DFT results

Sc4O3SeS2 [C2] by SevenNet-l3i5 (machine-learned potential) => formation energy -2.5 eV per atom
CsZnBAsPO8 [P1] by PBE (remark: doubtful: it includes the strain energy of another functional's geometry) => formation energy -1.9 eV per atom
tetragonal strontium titanate [I4/mcm] by PBE (remark: doubtful: it includes the strain energy of another functional's geometry) => formation energy -3.1 eV per atom [measured: SrTiO3 (Pm-3m): formation enthalpy -1671 kJ/mol (298 K, Kubaschewski's thermochemical tables)]
rutile germanium dioxide [P4_2/mnm] by TPSS (remark: doubtful: it includes the strain energy of another functional's geometry) => formation energy -1.7 eV per atom [measured: formation enthalpy -580.1 kJ/mol (298.15 K)]
HfTiSi2 [P2_1/m] by PBE => formation energy -0.8 eV per atom
SnSi2Ge3N8 [Pm] by r2SCAN (remark: doubtful: it includes the strain energy of another functional's geometry) => formation energy -0.4 eV per atom
Al5PSbAs3 [Cm] by PET-OMat-S (machine-learned potential) => formation energy -0.4 eV per atom
Sn2PbHgSeTe3 [Amm2] by PBEsol => formation energy -0.3 eV per atom
TaW2 [Fmmm] by SevenNet-l3i5 (machine-learned potential) => formation energy -0.1 eV per atom
ScGaN2 [P3m1] by PET-MAD-S 1.6 (machine-learned potential) => formation energy -1.2 eV per atom
Li3Ga2 [R-3m] by PET-OMat-S (machine-learned potential) => formation energy -0.3 eV per atom
γ-lithium aluminate by PBE => formation energy -2.7 eV per atom [measured: formation enthalpy -1188.7 kJ/mol, or -3.0799 eV/atom (γ, 298.15 K, solution calorimetry)]
ZrTiGe2Si2 [C2] by PET-OMAD-S (machine-learned potential) => formation energy -0.6 eV per atom
CdZnSe2 [Pmc2_1] by PET-OMat-S (machine-learned potential) => formation energy -0.7 eV per atom
La3Sc [Pm-3m] by MACE-MPA-0 (machine-learned potential) => formation energy 0.0 eV per atom
Hf2ReS3Se3, freestanding sheet by SCAN (remark: doubtful: it includes the strain energy of another functional's geometry) => formation energy -1.0 eV per atom